Simulation summary

When S at the Te position (next to 3 In) in monoclinic In₃GaTeSe₃ [#8] (1 of 6 replaced) is calculated with r²SCAN+D3(BJ)-ATM, the theoretical largest eigenvalue gap in the neighborhood of the Fermi level is 0.568 eV and the theoretical energy gap between occupied and unoccupied states is 0.568 eV. When Li3As (P63/mmc) is measured, the volume is 16.27 Å³/atom (diffraction). We ran TM on orthorhombic lithium arsenide [#71] and found that its mean atomic volume is 13.8 Å³ per atom. We ran rVV10 on In at the Hf position (site 2 of 4) in monoclinic Hf₄SSeTe₆ [#6] (12.5% In-doped) and found that its density of states within about 0.4 eV of the Fermi energy is 0.400 states/eV per atom. When a neutral missing Al atom (2-fold site) in hexagonal BaFe₂Al₉ [#191] (24 atoms/cell) is calculated with PBEsol, the density of states within about 0.4 eV of the Fermi energy is 0.630 states/eV per atom, the spin polarization ratio near the Fermi energy is -11.24 %, the M_tot per cell is 1.766 μB and the largest single-site spin moment (m_max) is 1.099 μB. When a (110)-oriented cubic TiRuCoAl surface [#216] (10.4 Å slab) is calculated with PBEsol, the specific surface energy is 2.75 J/m². We ran OFR2 on tetragonal RuSn₂ [#140] and found that its formation energy from the elements is -0.12 eV per atom. We ran HSE06 on tetragonal TaCu₅ [#123] and found that its theoretical band gap Eg is 0.00 eV. When SiGe3C4 [Cm] is calculated with GLLB-SC, the theoretical largest eigenvalue gap in the neighborhood of the Fermi level is 3.601 eV and the theoretical energy gap between occupied and unoccupied states is 3.601 eV.